Computed values

| crystal | symmetry | case | lab value | theory | mean atomic volume [Å³ per atom] |
|---|---|---|---|---|---|
| GeSi3 | R3m | - | - | LDA | 20 |
| Al6As5Sb | Cm, monoclinic | - | - | GFN1-xTB (tight binding) | 22 |
| Ga4Al3As6Bi | I-4m2, tetragonal | - | - | PBE+D3 | 25 |
| NiCo3Si8 | R-3m, rhombohedral | -3% isotropic strain within the (0001) plane | - | PBEsol | 12 |
| alpha-trilithium nitride | - | +0.5% strain applied along the [0001] axis | unstrained Li3N (P6/mmm): volume = 11.36 Å³/atom (diffraction) | PBEsol | 11 |
| zinc-blende indium monobismuthide | - | +1% isotropic strain within the (110) plane | unstrained InBi (P4/nmm): volume = 29.88 Å³/atom (diffraction) | PBEsol | 38 |
| NiRuHf2 | Immm, orthorhombic | - | - | PET-OMat-S (machine-learned potential) | 17 |
| AuTlMn3O8 | Cm | - | - | PBEsol | 11 |
| RuCoPtAg | Pmmm | at 3 GPa | - | PBEsol | 14 |
| potassium aluminum tetrafluoride | I-4m2, tetragonal | - | KAlF4 (P4/mbm): volume = 13.04 Å³/atom (diffraction) | SCAN | 15 |
| hexagonal trisodium phosphide | P6_3/mmc, hexagonal | - | volume = 23.32 Å³/atom (165 K, diffraction) | SevenNet-l3i5 (machine-learned potential) | 23 |
| ZnCdNBr | R3m, rhombohedral | - | - | PET-OMat-S+D3(BJ) (machine-learned potential) | 17 |
| Bi2Fe2Sr | I4/mmm, tetragonal | - | - | SevenNet-0 (machine-learned potential) | 24 |
| ordered W0.5Mo0.5N | P3m1, trigonal | P3m1 configuration, 12% heteroatomic pairs | - | rev-vdW-DF2 | 10 |
| LiMgPtSn | F-43m | - | volume = 16.36 Å³/atom (diffraction) | PET-OMat-S (machine-learned potential) | 17 |
| MoSeTe | P6_3mc, hexagonal | +1.6% isotropic strain within the (0001) plane | - | LDA | 22 |